Calculated properties

Compound, Space group, Case, Method, Remark, Result, lab value
Nb3Au, Fm-3m, -, DFT-r2SCAN, -, density of states within about 0.4 eV of the Fermi energy 0.978 states/eV per atom, -
WS2, -, "neutral W vacancy in a sheet, 36 atoms per supercell", DFT-PBE, -, conduction band minimum below the vacuum level 5.37 eV, -
Pb2ZrTiO6, P4mm, -, SevenNet-l3i5 (machine-learned potential), -, volume 14.4 Å³/atom, -
GeSb2Te4, "R3m, #160", "ultrathin sheet, number of layers: 1", DFT-HSE06, -, calculated bandgap 0.60 eV, -
(10-10) YPtGa surface, "P-62m, #189", slab thickness = 12.6 Å, DFT-r2SCAN, -, E_vac − EF 3.35 eV, -
(10-10) B6N3As2P surface, "P31m, #157", slab thickness = 13.4 Å, DFT-HSE06, -, calculated bandgap 0.97 eV, -
MoS2, -, "neutral S vacancy in a sheet, 36-site supercell, μ_Mo at the Mo-rich limit", AM05, doubtful: it includes the strain energy of another functional's geometry, formation enthalpy 1.69 eV, -
LaRu2P2, I4/mmm, "(101) surface, 3.8 Å film", DFT-PBEsol, -, density of states within about 0.2 eV of the Fermi energy 1.044 states/eV per atom, -
(11-20) Ca2SbBr surface, "P-6m2, #187", slab thickness = 7.9 Å, DFT-PBEsol, -, average nearest-neighbour interatomic distance 2.981 Å; film thickness (nucleus to nucleus) 5.671 Å; closest atom–atom distance 2.967 Å, -
(11-20) Hg2SeTe surface, "P3m1, #156", slab thickness = 6.6 Å, PET-OMat-S (machine-learned potential), -, surface energy 0.08 J m-2, -
In2SeS, "R3m, #160", "ultrathin sheet, 2-layer slab", PBE+D3(BJ), -, average nearest-neighbour interatomic distance 2.599 Å; out-of-plane distance between the outermost atoms 13.46 Å; mean interlayer spacing ⟨d⟩ 8.186 Å, -
TiZrSn2S8, "C2/m, #12", -, SCAN, -, hole effective mass mh* harmonically averaged over directions 0.353 m0, -
NbWO4, "I-4m2, #119", -, DFT-PBE, -, density of states within about 0.2 eV of the Fermi energy 0.247 states/eV per atom, -
(110) chalcopyrite MgSnAs2 surface, "I-42d, #122", slab thickness = 8.6 Å, HSE06@PBE, -, "calculated direct gap Eg,dir 1.747 eV", -
Ga7As4Sb3, "R3, #146", "S dopant on an As site (site 2 of 2), 1 in every 8 substituted", r2SCAN+rVV10, doubtful, substitution energy 0.12 eV, -
Ga5P2As3, "Cm, #8", "neutral As vacancy (site 1 of 2), 30 atoms per supercell", DFT-PBEsol, "doubtful: the moment doesn't fit the electron count, so bands are partly filled on this k-mesh", total magnetic moment per cell 0.698 Bohr magnetons; largest local magnetic moment (spin contribution) 0.089 Bohr magnetons, -
(001) Pt2Mo-type VNi2 surface, "Immm, #71", slab thickness = 7.5 Å, DFT-PBE, -, E_vac − EF 4.90 eV, -
AuCuSb2, P-3m1, "(10-10) surface, 3.8 Å film", DFT-PBEsol, -, density of states within about 0.2 eV of the Fermi energy 0.243 states/eV per atom, -
C40 VSi2, P6222, "(0001) surface, 6.3 Å film", DFT (LDA), -, magnetic moment per atom 0.18 μB per atom, -
WMoSe4, "Pmmn, #59", "ultrathin sheet, number of layers: 1", HSEsol, -, "calculated direct gap Eg,dir 2.070 eV", "bulk WMoSe4 (alloy, P63/mmc): smallest direct gap = 1.56 eV (optical absorption at room temperature)"
Al16As4PN11, "I-42m, #121", -, HSEsol, -, calculated energy separation between the highest filled and lowest empty states 0.000 eV, -
Mg3Au, P63/mmc, "(0001) surface, 8.5 Å film", revPBE+D3(BJ), -, density of states within about 0.2 eV of the Fermi energy 0.348 states/eV per atom, -
HfTiS2Se2, P-3m1, -, PBE+D3(BJ), -, lattice parameter along the a axis 3.539 Å; lattice parameter c 11.57 Å, -
TiMoN2, P63/mmc, "In substituting for Mo, 1 in 8", DFT-PBE, -, lattice parameter along the a axis 2.888 Å; lattice parameter c 11.18 Å; average nearest-neighbor distance at the 6-coordinate dopant site 2.293 Å; change in cell volume per atom 1.937 %, -
BiSbSe3, "Pnma, #62", -, DFT-PBE, -, enthalpy of formation -0.31 eV atom⁻¹, -
Al, -, -, DFT-r2SCAN, -, density of states within about 0.2 eV of the Fermi energy 0.357 states/eV per atom; mean Fermi speed 15.34 10⁵ m/s, -
2H-TaS2, "P63/mmc, #194", "ultrathin sheet, 2-layer slab", DFT-PBE, -, density of states within about 0.2 eV of the Fermi energy 0.737 states/eV per atom, -
NaCdSb, Pnma, "In substituting for Cd, 1 in 8", DFT-r2SCAN, -, substitution energy 0.55 eV, -
Nb2Cr2CN, P21/m, "(010) surface, 7.6 Å film", r2SCAN+rVV10, doubtful, density of states within about 0.2 eV of the Fermi energy 0.485 states/eV per atom; spin polarisation in the vicinity of the Fermi level 13.36 %; largest local magnetic moment (spin contribution) 2.145 Bohr magnetons, -
(10-10) Pd6Ge2Si surface, "P-62m, #189", slab thickness = 11.6 Å, DFT-PBE, -, surface energy 1.23 J m-2, -
HfZrTi2O8, "P-1, #2", -, PBE0, -, calculated bandgap 4.50 eV, -
Cd4Zn2Te5S, "P1, #1", -, DFT-PBEsol, -, polycrystalline longitudinal sound velocity 3.484 km s⁻¹; polycrystalline transverse sound velocity 1.741 km s⁻¹; ΘD (elastic) 186.9 K, -